First-principles data

| Compound | Space group | Case | Method | Remark | Result | observed |
|---|---|---|---|---|---|---|
| TiB$_{12}$ | Fm-3m, No. 225 | constrained to the HfB$_{12}$ lattice | HSE | - | average DOS within approximately ±0.4 eV of the Fermi level 0.110 states/eV per atom | - |
| MgY$_3$Sn$_2$ | P4/mmm, No. 123 | - | PET-MAD-S 1.6 (machine-learned potential) | - | formation energy -0.6 eV atom⁻¹ | - |
| NiCr$_2$S$_4$ | C2/m, No. 12 | - | WC | - | average DOS within approximately ±0.2 eV of the Fermi level 0.484 states/eV per atom; degree of spin polarisation around E$_F$ 42.26 %; maximum site-projected spin moment 2.372 Bohr magnetons | ordered moment = 1.57 μB (for Cr, 1.8 K, powder neutron diffraction) |
| tungstic oxide (WO$_3$) | Pbcn, No. 60 | pressurized to 8 GPa | r²SCANh | - | calculated electronic band gap 2.8 eV | WO3 (monoclinic, P21/c) at ambient pressure: band gap = 2.8 eV |
| SbVO4 | I41/a | - | r²SCAN | - | calculated minimum vertical band gap 1.474 eV | - |
| rock-salt HgO | Fm-3m | started as I4/mmm | MS-PBEl | - | average DOS within approximately ±0.2 eV of the Fermi level 0.400 states/eV per atom; avg. Fermi velocity v$_F$ 3.103 10⁵ m/s; E − E$_{rocksalt}$ 0.00 meV per atom | - |
| V2NiRu7Si6 | Fmm2 | -2.25% biaxial strain in the (001) plane, other dimensions held | MACE-MPA-0 (machine-learned potential) | - | ΔE vs. the undeformed cell 26.95 meV per atom; mean in-plane stress (negative in compression) -16.12 GPa | - |
| MgCdCoAs2O8 | P1 | +0.8% biaxial strain in the (001) plane | r²SCAN | - | net spin moment 0.2 Bohr magnetons per atom | - |
| SrMgPt$_4$Sn$_2$ | R-3m, No. 166 | - | GGA-PBEsol | - | average DOS within approximately ±0.2 eV of the Fermi level 0.354 states/eV per atom | - |
| Mn$_4$PdPtNi$_4$ | P4/m, No. 83 | - | HSE | doubtful: it relaxed to a cell whose proportions differ from the given one's by over 8% | net spin moment 2.0 Bohr magnetons per atom | - |
| CdH2F4 | Fddd | - | r²SCAN | - | Debye temperature (elastic) 352.4 K | - |
| CsLiO8BrCl | R3m | - | GW (G0W0@PBEsol) | - | calculated electronic band gap 6.6 eV | - |
| Na$_2$ThAs$_2$ | P-3m1, No. 164 | - | GGA-PBEsol | doubtful | hole effective mass (harmonic mean over directions) 0.935 m₀ | - |
| TaCo$_2$ | Fd-3m, No. 227 | -1.5% equibiaxial strain in (001) | GGA-PBEsol | - | net spin moment 0.2 Bohr magnetons per atom | - |
| CeAgCd$_2$ | P4$_2$/mmc, No. 131 | - | r²SCAN | - | net spin moment 0.4 Bohr magnetons per atom | - |
| L21 TiFe$_2$Ge | - | - | r²SCAN | - | G$_{Hill}$ 148.5 GPa; VRH Young's modulus 367.8 GPa; C$_{11}$ 429.4 GPa; C$_{12}$ 137.3 GPa; C$_{44}$ 150.1 GPa | - |